Simulation summary

compound; symmetry; system; theory; remark; result; measured
tetragonal TaTiC2; P4/mmm; -; LDA; -; volume per atom 10 Å^3/atom; -
tetragonal Pd2ZnAl; P4/mmm; in the Pd2AuAl lattice; LAK; -; "near-Fermi-level density of states (DOS, window half-width ≈ 0.2 eV) 0.401 states/eV per atom; average Fermi velocity 7.203 10⁵ m/s"; -
tetragonal CdY2ScN; P4/mmm; -; sX-LDA; -; near-Fermi-level density of states (DOS, window half-width ≈ 0.2 eV) 0.537 states/eV per atom; -
tetragonal SiSe2; I-42d; -; LDA; -; volume per atom 24 Å^3/atom; SiSe2 (Ibam): volume 28.25 Å³/atom (diffraction)
MnRh2Al3; P4/mmm; -; HISS; -; computed Eg 0.0 eV; -
cubic Mg6SnO8; Fm-3m; -; LC-ωPBE; -; computed Eg 11.1 eV; -
Ba3As2P4N8O6; P-1; +1.2% uniaxial strain along [001]; PBEsol; -; "min. optical phonon freq. at Γ (imag. as negative) 52.07 cm-1; mean electronic dielectric constant ε∞ 4.035; zero-frequency electronic refractive index (directional average) 2.009"; -
monoclinic ZnGePAs; Cc; -; PBEsol; -; volume per atom 21 Å^3/atom; -
orthorhombic LiFeF4; Cmmm; -; MACE-MPA-0 (machine-learned potential); -; volume per atom 12 Å^3/atom; -
rock-salt SrS; -; -; HSE06; -; computed Eg 3.5 eV; band gap 4.1 eV (298 K)
tetragonal Y2O2BrI; P4mm; -; HLE17; -; computed minimum direct band gap 4.662 eV; -
K2PbSnP2; P3m1; -; LDA; -; K0 32 GPa; -
XeCl2; I4/mmm; -; rVV10; doubtful; electron band mass 0.69 m_e; -
monoclinic Ta2WMoC2; Pm; -; LDA; doubtful: it includes the strain energy of another functional's geometry; E_form -0.4 eV atom⁻¹; -
orthorhombic Y2Co2In; Immm; -; r²SCAN+rVV10; -; total magnetic moment per atom 0.4 Bohr magnetons per atom; -
rhombohedral MgCd3S2Se2; R3m; in the MgPb3S2Se2 lattice; HSE06; -; computed minimum direct band gap 1.424 eV; -